Computed values

Mg2Zn3STe4 (space group R3m), (11-20) face, thickness t = 6.4 Å | DFT (r2SCAN) | computed energy band gap: 2.3 eV
La2ZnIn (space group P4/mmm), (110) face, thickness t = 13.3 Å | HSE12 | computed energy band gap: 0.0 eV
Hf3Ru2Ir (space group P4/mmm), (101) face, thickness t = 9.2 Å | hybrid DFT (HSE06) | computed energy band gap: 0.0 eV
Nb2Mn3Si (space group P63/mmc) | DFT-PBEsol | computed energy band gap: 0.0 eV
AlInV2O8 (space group C2/m) | GW (G₀W₀@HSE06) | computed energy band gap: 5.7 eV
Pd3Pt3AlIn (space group C2/m) | SCAN+rVV10 | computed energy band gap: 0.0 eV
ZrNiGe (space group P4/nmm), (100) face, thickness t = 13.3 Å | hybrid DFT (HSE06) | computed energy band gap: 0.0 eV
La2Fe2P2N (space group C2/m), (110) surface, 3.5 Å film | r²SCAN+rVV10 | computed energy band gap: 0.0 eV
ordered W0.5Mo0.5S2 (space group Cmm2), 2D sheet, layer count 4 | PBEsol+DMFT | computed energy band gap: 1.1 eV; vs experiment: W0.5Mo0.5S2 (alloy, P63/mmc): band gap 2.2 eV (1 layer, 300 K, scanning tunnelling spectroscopy)
VNi (space group P4/nmm) | hybrid DFT (HSE06) | computed energy band gap: 0.0 eV
NiAl4 (space group I4/mmm) | HISS | computed energy band gap: 0.0 eV
TaV5W4 (space group P4/mmm), (101) surface, 9.0 Å film | EV93 | computed energy band gap: 0.0 eV
YScGe2 (space group Pmc21), (010) face, thickness t = 5.6 Å | hybrid DFT (HSE06) | computed energy band gap: 0.0 eV
NbCoNiAl (space group F-43m), (110) face, thickness t = 10.4 Å | DFT (r2SCAN) (remark: doubtful) | computed energy band gap: 0.0 eV
Ca4MgIn3 (space group R-3m) | DFT-PBEsol | computed energy band gap: 0.0 eV
ordered Mg0.5Zn0.5S (space group I-42d) | BLYP | computed energy band gap: 3.0 eV